Calculated properties

| Formula | Symmetry | System | Functional | Remark | Result | experimental value |
|---|---|---|---|---|---|---|
| NaLiNb2O6 | R3 | neutral Li interstitial, 40-atom cell | PBE | - | largest host-atom relaxation distance 0.453 Å | - |
| MgMnO3 | R-3 | Zn substituting for Mg, 1 in 8 | r2SCAN | - | net spin magnetization integrated over the cell 0.000 Bohr magnetons; largest on-site spin moment 2.806 Bohr magnetons | - |
| Ga4AlAs5 | Imm2 | - | PET-OMat-S (machine-learned potential) | - | V/N 24 Å^3/atom | - |
| RuCoGeSi | P21, No. 4 | (1 0 0) face, 4.6 Å thick film | PBEsol | - | E_surf 2.3 J/m^2 | - |
| La4CuPtO8 | Cmmm, No. 65 | - | revTPSS | doubtful | electronic DOS in a window of about ±0.4 eV centered on the Fermi energy 0.318 states/eV per atom; largest on-site spin moment 0.000 Bohr magnetons | - |
| 4H-SiC | - | neutral carbon vacancy (site 1 of 2), 72-atom host supercell | PBE | - | largest on-site spin moment 0.098 Bohr magnetons | - |
| Cu3Sn | P63/mmc, No. 194 | (0001) face, 4.3 Å thick film | vdW-DF-cx | - | calculated VBM–CBM gap 0.0 eV | bulk Cu3Sn (Cmcm): band gap = 0 eV (metallic, no gap) |
| InGaSe2 | - | sheet | PBE+rVV10L | - | electron band mass 0.17 m₀ | - |
| D019 Mg0.25Cd0.75 | - | (0001) face, 5.1 Å thick film | PBE | - | vacuum work function 3.9 eV | - |
| VMoN2 | P63/mmc, No. 194 | - | PBE | - | V/N 9 Å^3/atom | - |
| wurtzite GaN | P63mc | (10-10) surface, 11.2 Å film | PBE | - | ⟨dNN⟩ 1.911 Å; film thickness measured between the outermost atomic centers 9.269 Å; shortest interatomic distance 1.829 Å | - |
| HfTe2 | P-3m1, No. 164 | two-dimensional structure, layer count 3 | PBEsol | - | vacuum work function 4.9 eV | - |
| Si3GeSn2 | Imm2, No. 44 | (1 0 0) face, slab thickness 6.2 Å, H-passivated | PBE | - | ionization potential 4.6 eV | - |
| Ga-I | - | substitutional germanium atom, 1/32 substitution | PBEsol | - | ΔE_sub 0.2 eV | - |
| Ni3GeSi2 | Pmmn, No. 59 | - | PBE | without LO-TO splitting | highest phonon wavenumber at q = 0 (without LO–TO splitting) 372 1/cm | - |
| TiTeSe | - | two-dimensional structure | LDA | - | a 3.531 Å; ⟨dNN⟩ 2.573 Å; thickness excluding van der Waals radii 3.264 Å; avg. distance from Te to its 3 NNs 2.747 Å | - |
| BaTl2 | P63/mmc, No. 194 | - | PET-OMAD-S (machine-learned potential) | - | V/N 33 Å^3/atom | - |
| o-ZrRuP | - | phosphorus-site arsenic, 1/8 substitution | TPSS | doubtful: it includes the strain energy of another functional's geometry | ΔE_sub 0.8 eV | - |
| ordered W0.5Mo0.5O3 | Pm, No. 6 | two-dimensional structure, layer count 2 | PBE0@PBE | - | calculated VBM–CBM gap 3.0 eV | - |
| Y2C | - | (11-20) film, about 7 Å thick, with Ti for the outermost Y | HSE06 | - | calculated VBM–CBM gap 0.0 eV | - |
| ordered In0.5Ga0.5S | P-3m1, No. 164 | two-dimensional structure, layer count 2 | PBE+D3(BJ) | - | EA 4.7 eV | - |
| rock-salt NiO | - | nickel-site lithium, Li doping level: 12.5% | LDA | not the ground state | electronic DOS in a window of about ±0.4 eV centered on the Fermi energy 0.827 states/eV per atom; DOS spin polarization near EF 2.69 %; net spin magnetization integrated over the cell 2.666 Bohr magnetons | - |
| rock-salt HfN | Fm-3m, No. 225 | (0 0 1) face, 9.0 Å thick film | PBEsol | - | ⟨dNN⟩ 2.177 Å; film thickness measured between the outermost atomic centers 6.827 Å; shortest interatomic distance 2.102 Å | - |
| ZrSiC2 | R3m, No. 160 | - | SevenNet-l3i5 (machine-learned potential) | - | formation energy 0.1 eV atom⁻¹ | - |
| Zr3Al | Pm-3m, No. 221 | - | PBEsol | - | electronic DOS in a window of about ±0.4 eV centered on the Fermi energy 0.835 states/eV per atom; intraband plasma frequency ωp (isotropic average) 3.787 eV; orientationally averaged ρλ figure of merit 14.63 10⁻¹⁶ Ω m²; alloy formation energy referenced to the Fm-3m phases of zirconium and aluminum -340.6 meV/atom | - |
| HfMoN2O2 | C2/m | (001) surface, 13.0 Å film | r2SCAN | - | EA 5.8 eV | - |
| ScInAl2N4 | P2/m, No. 10 | - | PBE0 | - | calculated largest Eg near the Fermi energy 3.831 eV; calculated HOMO-LUMO energy gap ΔEHL 3.831 eV | - |
| ordered WS0.5Se1.5 | Pmn21, No. 31 | neutral sulfur-on-tungsten antisite (next to 6 Se), 24-atom supercell, referenced to the pure elements | r2SCAN+D3(BJ) | - | E_f 5.0 eV | - |
| SrPbHfRuO6 | Pmmm, No. 47 | - | MACE-MPA-0 (machine-learned potential) | - | highest Gamma-point phonon wavenumber of the calculated cell 760.3 1/cm | - |
| YCI | C2/m | - | PET-OMAD-S (machine-learned potential) | doubtful: it includes the strain energy of another functional's geometry | formation energy -1.0 eV atom⁻¹ | - |
| HfNbZr2O8 | Fmm2 | neutral H interstitial, 24-atom cell, from the pure elements | PBEsol | - | E_f 0.4 eV | - |
| PdNi3 | Pmmn | (100) surface, 6.2 Å film | PBEsol | - | magnetic moment per atom 0.6 Bohr magnetons per atom | - |